Crystal  Space group  System  expt.  Method  Remark  Result
NbMoN  P31m  -  -  DFT (PBEsol)  -  heat of formation -0.74 eV atom⁻¹
Ba3Ag2Cd2As4  P-3m1  -  -  MVS  doubtful  average electron effective mass 0.23 m_0
VNb3C2N2  P3m1  -  -  DFT (PBEsol)  -  heat of formation -0.75 eV atom⁻¹
SnPbTe2  P4/mmm  -  -  DFT (PBEsol)  -  volume 32.2 Å3/atom
La3CoAl3Si2  P-62m  -  -  HSE03  -  theoretical band gap 0.00 eV
Hf2N2Se  P63/mmc  -  -  PET-OMat-S (machine-learned potential)  -  VRH shear modulus G 75.63 GPa; E_VRH 196.5 GPa; energy difference ΔE with respect to the P-3m1 phase -19.81 meV per atom; VRH Poisson's ratio 0.299; longitudinal sound velocity vl (polycrystalline) 5.076 km/s; vt (polycrystal) 2.718 km/s
KAgSe  Cmcm  -  -  HSE12s  -  theoretical lowest direct bandgap 2.990 eV
ScPt2Si2  C2/m  -  -  DFT (PBEsol)  -  volume 16.3 Å3/atom
CaGeBr4  C2/m  -  -  DFT-LDA  without LO-TO splitting  highest optical phonon frequency at Γ 239 1/cm
Al7NP6  I-4m2  -  -  DFT-LDA  -  reciprocal of the direction-averaged inverse hole effective mass 0.367 m_0
HfPt2S2Se4  P3m1  -  -  HSE06+D3(BJ)  doubtful: it includes the strain energy of another functional's geometry  heat of formation -0.86 eV atom⁻¹
ordered Ta0.75Nb0.25W  P4/mmm  -  -  r2SCAN meta-GGA  -  mass per unit volume 16.95 g cm⁻³; mean nearest-neighbour distance 2.793 Å; unit cell dimension a 3.229 Å; c-axis lattice parameter 12.89 Å; average distance from the Nb site to its 8 nearest neighbors 2.793 Å
Ca3W2P6  I4/mmm  -  -  r2SCAN meta-GGA  without LO-TO splitting  highest optical phonon frequency at Γ 486 1/cm
NiPtAg2O4  P2/m  +3% strain along [010], no Poisson relaxation  -  HSE06 hybrid DFT  -  theoretical lowest direct bandgap 2.055 eV; strain-induced change in total energy 10.03 meV per atom; uniaxial stress σ (positive in tension) 8.172 GPa
Y6CrIn2N3  C2/m  -  -  DFT (PBEsol)  -  volume 20.1 Å3/atom
In5NP2As2  R3m  3 GPa  -  r2SCAN meta-GGA  -  unit cell dimension a 4.052 Å; c-axis lattice parameter 50.00 Å; mass per unit volume 5.604 g cm⁻³; mean nearest-neighbour distance 2.435 Å; shortest In nearest-neighbour distance 2.148 Å; d_max from In to its first coordination shell 2.593 Å
Cs2YbCl4  I4/mmm  3 GPa  -  N12  -  lowest zone-center optical phonon frequency (negative if imaginary) 44.14 1/cm
TiCr2  Fd-3m  under biaxial strain of +3% in the (001) plane  unstrained TiCr2 (P63/mmc): volume 14.05 Å³/atom (diffraction)  r2SCAN meta-GGA  -  volume 13.6 Å3/atom
Ta2CoAl3  R-3m  7.5 GPa  -  r2SCAN meta-GGA  -  unit cell dimension a 4.996 Å; c-axis lattice parameter 11.65 Å; mass per unit volume 9.923 g cm⁻³; mean nearest-neighbour distance 2.561 Å; shortest Ta nearest-neighbour distance 2.845 Å; d_max from Ta to its first coordination shell 3.060 Å
NaLi2Sb  Amm2  -  -  DFT-LDA  -  volume 28.3 Å3/atom
LiTlS  P4/nmm  -  -  DFT-LDA  -  average electron effective mass 0.23 m_0
NbZn2Al  P4/mmm  -  -  PET-OMAD-S (machine-learned potential)  -  lowest zone-center optical phonon frequency (negative if imaginary) 146.8 1/cm
Sn3PbS8  R-3  -  -  OFR2  doubtful: the gap is so narrow that the bands may be crossed or inverted  theoretical band gap 0.11 eV
ordered SrTe0.4S0.4Se0.2  C2/m  -  -  r2SCAN meta-GGA  -  static k value 11.4